Calculated properties

compound & space group & system & experiment & functional & result \\
\hline
GdZnBr$_{5}$ (gadolinium zinc bromide) & P4/n & - & - & r2SCAN meta-GGA & net magnetic moment 0.00 μB/atom \\
Cs3TlV2O6F2 & Cm & no spin & - & r2SCAN+rVV10 & formation energy -2.53 eV/atom \\
Mn-In-Bi compound MnInBi$_{2}$ & I$\bar{4}$2d & - & - & r2SCAN meta-GGA & volume 35.3 Å³/atom \\
MgGa$_{2}$S$_{4}$ (magnesium gallium sulfide) & I$\bar{4}$ & - & - & HSE06 hybrid DFT & calculated least direct gap 3.91 eV \\
SrBeGe & P4/nmm & - & - & r2SCAN meta-GGA & shear modulus 38 GPa; Young's modulus 89 GPa \\
AcNbO$_{4}$ (actinium niobium oxide) & I4$_{1}$/amd & - & - & HSE06 hybrid DFT & formation energy -3.22 eV/atom \\
CrFe$_{2}$Ge$_{3}$ (chromium iron germanide) & Cmmm & - & - & r2SCAN meta-GGA & net magnetic moment 0.95 μB/atom \\
AgNiSe$_{2}$O$_{8}$ & P$\bar{1}$ & - & - & r2SCAN meta-GGA & net magnetic moment 0.08 μB/atom \\
BaCoO$_{3}$ (barium cobalt oxide) & Cmc2$_{1}$ & - & BaCoO3 (P63/mmc): ordered moment = 0.53 μB (for Co, by neutron diffraction, on a powder) & r2SCAN+U & largest atomic moment 2.87 μB; magnetisation 0.00 T; lead of parallel spins over the best other order -220.9 meV per magnetic atom \\
KV$_{4}$O$_{8}$ (potassium vanadium oxide) & C2/m & - & KV4O8 (I4/m): volume = 11.13 Å³/atom (diffraction) & r2SCAN+U & volume 11.2 Å³/atom \\
ordered Na$_{0.5}$Li$_{0.5}$TaO$_{3}$ & P$\bar{3}$1m & - & - & r2SCAN meta-GGA & shear modulus 32 GPa; Young's modulus 83 GPa \\
P$_{4}$S$_{3}$Br$_{2}$ & P2$_{1}$/m & - & - & r2SCAN+D4 & volume 27.9 Å³/atom \\